Calculated properties

crystal & space group & functional & remark & result & experiment \\
\hline
chalcopyrite As$_2$CdGe & I-42d, tetragonal & SevenNet-0 (machine-learned potential) & - & arithmetic mean of the Voigt and Reuss shear moduli 12.13 GPa; isotropic Young's modulus in the Voigt–Reuss–Hill (VRH) scheme 33.59 GPa; C$_{11}$ 60.93 GPa; C$_{12}$ 44.86 GPa; C$_{13}$ 42.06 GPa; C$_{33}$ 59.07 GPa & shear modulus 29.5 GPa, Young's modulus 76 GPa, C11 94.5 GPa (tetragonal, single crystal, 298 K), C12 60.5 GPa (single crystal), C13 59.6 GPa (single crystal), C33 83.4 GPa (chalcopyrite, single crystal, 290 K, ultrasonic wave velocity) \\
monoclinic MoP$_2$ (molybdenum phosphide) & C2/m, monoclinic & MACE-MPA-0 (machine-learned potential) & - & arithmetic mean of the Voigt and Reuss shear moduli 88.67 GPa; isotropic Young's modulus in the Voigt–Reuss–Hill (VRH) scheme 225.9 GPa & - \\
orthorhombic Ta$_2$NbSi$_6$ (tantalum niobium silicide) & C222, orthorhombic & SevenNet-l3i5 (machine-learned potential) & - & arithmetic mean of the Voigt and Reuss shear moduli 82.50 GPa; isotropic Young's modulus in the Voigt–Reuss–Hill (VRH) scheme 214.8 GPa; Poisson's ratio (Voigt–Reuss–Hill average) 0.302; polycrystalline longitudinal sound velocity 6.097 km/s; aggregate shear-wave velocity V$_S$ 3.249 km/s; Debye temperature from elastic constants 441.0 K & - \\
GaP (gallium phosphide) & - & PET-MAD-S 1.6 (machine-learned potential) & - & arithmetic mean of the Voigt and Reuss shear moduli 49.65 GPa; isotropic Young's modulus in the Voigt–Reuss–Hill (VRH) scheme 122.8 GPa; C$_{11}$ 122.7 GPa; C$_{12}$ 55.45 GPa; C$_{44}$ 64.45 GPa; Poisson's ratio (Voigt–Reuss–Hill average) 0.237 & shear modulus 56.5 GPa, Young's modulus 140 GPa, C11 140 GPa, C12 62.03 GPa (zinc blende, 300 K), C44 70.33 GPa (single crystal, 300 K), Poisson's ratio 0.31 (single crystal) \\
orthorhombic SrCaZnN$_2$ (strontium calcium zinc nitride) & Cmcm, orthorhombic & MACE-MPA-0 (machine-learned potential) & - & arithmetic mean of the Voigt and Reuss shear moduli 35.43 GPa; isotropic Young's modulus in the Voigt–Reuss–Hill (VRH) scheme 91.21 GPa; highest Gamma-point phonon wavenumber of the calculated cell 660.4 cm⁻¹; Ca$_2$ZnN$_2$–Sr$_2$ZnN$_2$ mixing energy (I4/mmm endmembers as reference) 27.78 meV/atom; Poisson's ratio (Voigt–Reuss–Hill average) 0.287; polycrystalline longitudinal sound velocity 5.381 km/s & - \\
AgCuSn & I4/mmm & PET-MAD-S 1.6 (machine-learned potential) & - & arithmetic mean of the Voigt and Reuss shear moduli 14.39 GPa; isotropic Young's modulus in the Voigt–Reuss–Hill (VRH) scheme 40.68 GPa; C$_{11}$ 104.6 GPa; C$_{12}$ 49.23 GPa; C$_{13}$ 68.99 GPa; C$_{33}$ 140.6 GPa & - \\
rhombohedral BaNi$_2$Bi$_2$O$_8$ (barium nickel bismuth oxide) & R-3, rhombohedral & MACE-MPA-0 (machine-learned potential) & doubtful: it relaxed to a cell whose proportions differ from the given one's by over 8% & arithmetic mean of the Voigt and Reuss shear moduli 26.22 GPa; isotropic Young's modulus in the Voigt–Reuss–Hill (VRH) scheme 67.65 GPa; C$_{11}$ 114.7 GPa; C$_{12}$ 59.67 GPa; C$_{13}$ 30.44 GPa; C$_{33}$ 57.47 GPa & - \\
SnGe2SiO8 & Cmm2 & r2SCAN meta-GGA & - & arithmetic mean of the Voigt and Reuss shear moduli 144.1 GPa; isotropic Young's modulus in the Voigt–Reuss–Hill (VRH) scheme 363.2 GPa & - \\
tetragonal B$_4$C$_4$LaY & P4/m, tetragonal & PET-MAD-S 1.6 (machine-learned potential) & - & arithmetic mean of the Voigt and Reuss shear moduli 94.04 GPa; isotropic Young's modulus in the Voigt–Reuss–Hill (VRH) scheme 234.1 GPa; highest Gamma-point phonon wavenumber of the calculated cell 1183 cm⁻¹; YB$_2$C$_2$–LaB$_2$C$_2$ mixing energy (P4/mbm endmembers as reference) 18.13 meV/atom; Poisson's ratio (Voigt–Reuss–Hill average) 0.245; polycrystalline longitudinal sound velocity 7.603 km/s & - \\
tetragonal Cu$_2$AlInSe$_4$ (copper aluminum indium selenide) & I-4, tetragonal & PET-OMAD-S (machine-learned potential) & - & arithmetic mean of the Voigt and Reuss shear moduli 22.77 GPa; isotropic Young's modulus in the Voigt–Reuss–Hill (VRH) scheme 61.13 GPa; CuInSe$_2$–CuAlSe$_2$ mixing energy (I-42d endmembers as reference) 3.400 meV/atom; Poisson's ratio (Voigt–Reuss–Hill average) 0.342; polycrystalline longitudinal sound velocity 4.210 km/s; aggregate shear-wave velocity V$_S$ 2.062 km/s & - \\
rock salt PbTe & - & GGA-PBE & - & arithmetic mean of the Voigt and Reuss shear moduli 24.08 GPa; isotropic Young's modulus in the Voigt–Reuss–Hill (VRH) scheme 59.75 GPa; C$_{11}$ 104.6 GPa; C$_{12}$ 5.31 GPa; C$_{44}$ 14.15 GPa; Poisson's ratio (Voigt–Reuss–Hill average) 0.241 & shear modulus 21.1 GPa (300 K, from measured sound speeds, ultrasonic pulse-echo), Young's modulus 58 GPa, C11 104 GPa (ultrasound velocity), C12 7 GPa (single crystal, 300 K), C44 13.43 GPa (altaite, 298 K), Poisson's ratio 0.26 \\
pyrite-type O$_2$Sn & Pa-3, cubic & GGA-PBEsol & - & arithmetic mean of the Voigt and Reuss shear moduli 105.4 GPa; isotropic Young's modulus in the Voigt–Reuss–Hill (VRH) scheme 271.1 GPa; C$_{11}$ 343.9 GPa; C$_{12}$ 145.6 GPa; C$_{44}$ 109.7 GPa; Poisson's ratio (Voigt–Reuss–Hill average) 0.287 & O2Sn (P42/mnm): shear modulus 98 GPa (polycrystal, ultrasonic), Young's modulus 236 GPa (298 K), Poisson's ratio 0.29 (298 K) \\
monoclinic InAg$_2$AuO$_2$ (indium silver gold oxide) & P2$_1$/m, monoclinic & SevenNet-0 (machine-learned potential) & - & arithmetic mean of the Voigt and Reuss shear moduli 6.51 GPa; isotropic Young's modulus in the Voigt–Reuss–Hill (VRH) scheme 18.66 GPa; highest Gamma-point phonon wavenumber of the calculated cell 576.4 cm⁻¹ & - \\
monoclinic AlIn$_2$Ga$_3$N$_6$ (aluminum indium gallium nitride) & C2/m, monoclinic & GFN1-xTB (tight binding) & doubtful: the cell is unstable against strain in DFT & arithmetic mean of the Voigt and Reuss shear moduli 56.20 GPa; isotropic Young's modulus in the Voigt–Reuss–Hill (VRH) scheme 145.5 GPa; Poisson's ratio (Voigt–Reuss–Hill average) 0.294; polycrystalline longitudinal sound velocity 5.502 km/s; aggregate shear-wave velocity V$_S$ 2.969 km/s; Debye temperature from elastic constants 431.8 K & - \\
rock salt InN & - & GGA-PBE & - & arithmetic mean of the Voigt and Reuss shear moduli 94.87 GPa; isotropic Young's modulus in the Voigt–Reuss–Hill (VRH) scheme 237.4 GPa; C$_{11}$ 250.2 GPa; C$_{12}$ 113.5 GPa; C$_{44}$ 118.2 GPa; Poisson's ratio (Voigt–Reuss–Hill average) 0.251 & - \\
monoclinic In$_4$AlGaAs$_6$ (indium aluminum gallium arsenide) & Cm, monoclinic & GGA-PBEsol & - & arithmetic mean of the Voigt and Reuss shear moduli 29.97 GPa; isotropic Young's modulus in the Voigt–Reuss–Hill (VRH) scheme 76.97 GPa; highest Gamma-point phonon wavenumber of the calculated cell 339.3 cm⁻¹; In$_2$GaAs$_3$–In$_2$AlAs$_3$ mixing energy (Cm endmembers as reference) 0.723 meV/atom; Poisson's ratio (Voigt–Reuss–Hill average) 0.284; Vickers hardness (empirical model) 4.526 GPa & - \\